First-principles data

crystal  space group  system  theory  remark  result  expt.
fluorite cadmium difluoride  -  -  PBE  -  cell volume per atom 14 A^3/atom  volume 13.03 Å³/atom (diffraction)
CdAg$_2$Li(110) surface  Fm-3m  9.1 Å film  PBE+D3(BJ)  doubtful: it includes the strain energy of another functional's geometry  surface energy σ 1.2 J m⁻²  -
NbV$_2$TaO$_{10}$  Amm2  -  RPBE  doubtful  conduction-band effective mass 1.23 m0  -
zinc-blende indium monoantimonide(110) surface  F-43m  6.9 Å film  PBEsol  doubtful: the gap is so narrow that the bands may be crossed or inverted  calculated direct band gap 0.818 eV  bulk InSb (sphalerite, F-43m): band gap 0.18 eV (at Γ)
Ta$_2$ZrSi$_6$  C222  -  MS2  -  density of states N(E) averaged over approximately E$_F$ ± 0.4 eV 0.238 states/eV per atom  -
CrAgSSe  R3m  Se-site As, 1 in 7  PET-OMat-S (machine-learned potential)  -  substitution energy 0.8 eV  -
AgYTe$_2$(100) surface  P-42$_1$m  10.4 Å film  LDA  -  electron affinity χ 4.8 eV  -
Ca2CuO2Cl2  I4/mmm  (100) surface, 7.6 Å film  AM05  -  E$_{vac}$ − E$_F$ 4.8 eV  -
FePtNi  Imm2  (100) surface, 5.4 Å film  PBE  -  density of states N(E) averaged over approximately E$_F$ ± 0.2 eV 1.169 states/eV per atom; spin polarisation in the vicinity of the Fermi level -70.42 %; maximum site-projected spin moment 3.156 μB  -
GeTe  -  (10-10) film, about 7 Å thick  PBEsol  -  electron affinity χ 4.2 eV  -
rock-salt CaSe  Fm-3m  (110) surface, 10.5 Å film  revTPSS  -  surface energy σ 0.9 J m⁻²  -
Ca$_2$Rb$_4$CsAs$_3$  I4/mmm  -  PET-MAD-S 1.6+D3(BJ) (machine-learned potential)  -  elastic stiffness c44 11.80 GPa; highest Gamma-point phonon wavenumber of the calculated cell 194.7 1/cm; energy of mixing ΔE$_{mix}$ (reference states: Rb$_5$Ca$_2$As$_3$ and Cs$_5$Ca$_2$As$_3$, both in space group I4/mmm) 3.161 meV atom⁻¹; Poisson's ratio from the Hill-averaged bulk and shear moduli 0.237; longitudinal wave velocity of the polycrystalline aggregate 3.400 km s⁻¹; transverse wave speed c$_T$ in a polycrystalline solid 1.996 km s⁻¹  -
CuNiSe$_2$S$_2$(110) surface  P2/m  11.6 Å film  PBE  -  density of states N(E) averaged over approximately E$_F$ ± 0.2 eV 0.584 states/eV per atom  -
SiC (carborundum)  I4/mmm  neutral vacant Si site, under +2% of biaxial strain in the (001) plane, 32-atom cell  PBEsol  -  avg. 1NN radial relaxation around the defect (+ outward, − inward) 0.098 Å; greatest distance moved by any host atom 0.105 Å  -
CuNiHf$_2$(010) surface  Amm2  8.1 Å film  CHGNet 0.3.0 (machine-learned potential)  -  surface energy σ 1.4 J m⁻²  -
PtTe(10-11) surface  R-3m  6.8 Å film  SevenNet-l3i5 (machine-learned potential)  -  surface energy σ 0.5 J m⁻²  -
β-anhydrous magnesium chloride  P-3m1  neutral native Cl interstitial, under +1% of biaxial strain in the (0001) plane, 72-atom cell  r2SCAN+D4  -  net μ$_{spin}$ per cell 1 μB; maximum site-projected spin moment 0.513 μB  -
LuAlO$_3$ (lutetium orthoaluminate)  R3c  (11-20)-oriented surface, 10.5 Å film  MACE-MPA-0 (machine-learned potential)  -  surface energy σ 1.2 J m⁻²  -
WSeTe  P-3m1  freestanding sheet, 4 layers  rev-vdW-DF2  -  mean NN distance 2.618 Å; vertical height h between the lowest and highest atoms 23.90 Å; average spacing between neighboring layers 6.768 Å  -
Ge$_3$N$_4$ (trigermanium tetranitride)  I-43d  neutral native N interstitial, 28-atom cell, Ge-rich  SCAN  doubtful: it includes the strain energy of another functional's geometry  energy of formation 4.0 eV  -
InGa2Al2As2P3  Cm  -  MACE-MPA-0 (machine-learned potential)  -  isotropic shear modulus μ (Hill approximation) 37.90 GPa; E$_{VRH}$ 98.10 GPa; highest Gamma-point phonon wavenumber of the calculated cell 409.3 1/cm; energy of mixing ΔE$_{mix}$ (reference states: InGa$_2$Al$_2$As$_5$ and InGa$_2$Al$_2$P$_5$, both in space group Cm) -2.465 meV atom⁻¹; Poisson's ratio from the Hill-averaged bulk and shear moduli 0.294; H$_V$ (empirical estimate) 5.723 GPa  -
BiSnSbTe$_4$  R3m  -  LAK  doubtful: it includes the strain energy of another functional's geometry  formation enthalpy -0.1 eV/atom  -
LaCuPt4  Cmmm  -  PBEsol  -  calculated electronic band gap 0.0 eV  -
alpha-manganese monoarsenide  -  -  PBEsol  -  density of states N(E) averaged over approximately E$_F$ ± 0.4 eV 0.733 states/eV per atom; spin polarisation in the vicinity of the Fermi level -18.28 %; maximum site-projected spin moment 2.821 μB  ordered moment 3.5 μB (NiAs type, powder, for Mn, 130 K, magnetic form factor extrapolated to zero scattering vector, neutron diffraction)
WNbSe$_4$  P-6m2  neutral vacant Nb site, 24-atom cell, from the pure elements  PBE+D3(BJ)  -  energy of formation 4.3 eV  -
FeCo(110) surface  Pm-3m  7.9 Å film  r2SCAN  -  E$_{vac}$ − E$_F$ 4.9 eV  -
MoS$_2$ (moly disulfide)  -  freestanding sheet, under -2.4% of biaxial strain in its plane  HSE06  -  calculated largest energy gap near the Fermi level 2.493 eV; calculated energy of the lowest unoccupied state relative to the highest occupied state 2.493 eV  -
Tl$_3$AsSeS$_2$  Cm  -  GLLB-SC  -  calculated electronic band gap 2.1 eV  -
anatase-type ZrO2  I41/amd  -  PET-OMat-S+D3(BJ) (machine-learned potential)  -  cell volume per atom 14 A^3/atom  ZrO2 (P21/c): volume 11.73 Å³/atom (298 K, diffraction)
Ni3PdGe2Si2  Pm  -  PET-OMat-S (machine-learned potential)  -  isotropic shear modulus μ (Hill approximation) 53.63 GPa; E$_{VRH}$ 142.9 GPa; highest Gamma-point phonon wavenumber of the calculated cell 368.7 1/cm; energy of mixing ΔE$_{mix}$ (reference states: Ni$_2$GeSi and Pd$_2$GeSi, both in space group Pmc21) 18.09 meV atom⁻¹  -
In$_2$PSb  Pmn2$_1$  -  MS2  -  calculated electronic band gap 0.0 eV  -
CaMg$_2$Cl$_6$  C2/m  freestanding sheet, 1 layer  optB88-vdW  -  ionization potential 8.4 eV  -